ferroelectric KH2PO4: calculated and measured properties

### Polarization
| source | value | notes |
|---|---|---|
| DFT (r2SCAN) | 6.2 μC/cm² | calculated |
| r2SCAN+rVV10, at 0 K, by one route | 6.3 μC/cm² | calculated |
| measured | 4.8 μC/cm² | spontaneous polarisation, below Curie temperature |

### Static dielectric constant
| source | value | notes |
|---|---|---|
| DFT (r2SCAN) | 5.9 | calculated |
| measured | 4.9 | low-temperature value from linear fit of data 15 mK to 7 K, extrapolated to 0 K |

### Volume
| source | value | notes |
|---|---|---|
| DFT (PBE) | 12.89 Å³/atom | calculated |
| hybrid DFT (HSE06) | 12.43 Å³/atom | calculated |
| DFT (r2SCAN) | 12.1 Å³/atom | calculated |
| r2SCAN+rVV10 | 11.75 Å³/atom | calculated |
| DFT (PBEsol) | 11.98 Å³/atom | calculated |
| MACE-MPA-0 (machine-learned potential) | 12.77 Å³/atom | calculated |
| measured | 11.85 Å³/atom | diffraction |